crystal & symmetry & system & functional & remark & result & measured \\
\hline
cubic perovskite BaLiF₃ & - & - & PBEsol & - & unit-cell edge length a 3.959 Å & a = 3.995 Å \\
rhombohedral KBO₂ & R3̄c, no. 167 & - & vdW-DF2 & - & unit-cell edge length a 12.926 Å; length of lattice vector c 7.331 Å & a = 12.77, c = 7.35 Å \\
monoclinic Al₂SrO₄ & P2₁, no. 4 & structure from r2SCAN relaxation & HSE06 & - & computed energy gap 6.0 eV & band gap = 6.5 eV \\
B20 RuGe & P2₁3, no. 198 & - & r2SCAN & - & cohesive energy 5.34 eV atom⁻¹ & - \\
akimotoite (MgSiO₃) & - & - & revPBE+D3 & - & computed E_g^dir 6.33 eV & MgSiO3 (enstatite, Pbca): band gap = 8.8 eV (300 K, normal-incidence specular reflectance) \\
In(OH)3 & R-3 & - & LDA & - & atomic volume 8 Å^3/atom & - \\
chalcopyrite GaAgTe₂ & - & - & vdW-DF-cx & - & atomic volume 30 Å^3/atom & volume = 29.51 Å³/atom (diffraction) \\
tetragonal Ga₃Co & P4₂/mnm, no. 136 & - & r²SCAN-L & - & unit-cell edge length a 6.205 Å; length of lattice vector c 6.435 Å & a = 6.23, c = 6.431 Å (diffraction) \\
Ca3Al2Si3O12 & Ia-3d & - & r²SCAN+D3 & - & static k value 8 & static permittivity = 7.6 (grossularite garnet) \\
Cs2CdGe3S8 & P212121 & - & PBE+D3 & - & ΔE_f -0.7 eV atom⁻¹ & - \\
α-Mg₃Sb₂ & - & - & LAK & - & ΔE_f -0.3 eV atom⁻¹ & formation enthalpy = -68 kcal/mol \\
cubic Tm₂S₃ & Ia3̄, no. 206 & - & LDA & 4f levels left out & computed energy gap 1.9 eV & Tm2S3 (cubic): band gap = 2.43 eV \\